DFT results

Task: estimate the GGA-PBEsol result for TiNiCuZn(110) (P4mm) (slab thickness = 8.6 Å).
Answer: average DOS within approximately ±0.2 eV of the Fermi level 0.745 states/eV per atom

Task: estimate the SevenNet-l3i5 (machine-learned potential) result for the (010) surface of Cd4SSe3 (Cm) (4.3 Å film).
Answer: E_surf 0.2 J/m2

Q: What does GGA-PBEsol give for a neutral hydrogen interstitial in SrHfO₃ (strontium hafnate) (Pnma) (periodic cell with 40 atoms)?
A: The calculated widest DOS gap near the Fermi level EF is 4.253 eV and the calculated highest occupied to lowest unoccupied eigenvalue gap is 0.000 eV.
As measured, SrHfO3 (Pnma) has a band gap of 6.1 eV (film, spectroscopic ellipsometry).

Q: What does DFT-LDA give for ordered In₀.₅Al₀.₅As₀.₅Sb₀.₅(112̄0) (P3m1) (slab thickness = 8.7 Å)?
A: The ionization energy is 5.2 eV.

Q: What does GGA-PBEsol give for a neutral tungsten vacancy in WSiC₂ (P6₃mc) (periodic cell with 32 atoms)?
A: The mean radial shift ⟨Δr⟩ of the defect's first neighbours (negative if inward) is 0.096 Å and the maximum change in position of a host atom is 0.108 Å.

Task: estimate the GGA-PBEsol result for a free-standing 2D crystal of ordered InTe₀.₅Se₀.₅ (remark: doubtful).
Answer: conduction band minimum below the vacuum level 4.1 eV

Task: estimate the r²SCAN result for a neutral V vacancy in TiVGe2Si2 (F222) (36-atom cell, from the pure elements).
Answer: formation energy 2.8 eV

Task: estimate the GGA-PBE result for a neutral lutetium-on-rhodium antisite in LaLuRh₆B₄ (P6/mmm) (36-atom supercell, elemental reference states).
Answer: formation energy 1.6 eV

Q: What does GGA-PBE give for TiTa(010) (Cmmm) (slab thickness = 4.6 Å)?
A: The electron work function is 4.4 eV.

Q: What does MACE-MPA-0 (machine-learned potential) give for a silicon atom occupying a phosphorus lattice site in CuAu-ordered GaP₀.₅As₀.₅ (substituted fraction x = 1/8)?
A: The substitution energy E_sub is 1.2 eV.

Q: What does PET-OMAD-S (machine-learned potential) give for SnGe₂SSe₂(112̄0) (P3m1) (slab thickness = 5.9 Å)?
A: The E_surf is 0.5 J/m2.

Task: estimate the GGA-PBE result for Ni₂GaAs(010) (Pmc2₁) (slab thickness = 11.6 Å).
Answer: electron work function 4.5 eV